Ba5Ru2O10 (P63/mmc): calculated and measured properties

### Volume
| source | value | notes |
|---|---|---|
| DFT (r2SCAN) | 16.24 Å³/atom | calculated |
| experiment | 16.32 Å³/atom | 293 K, diffraction |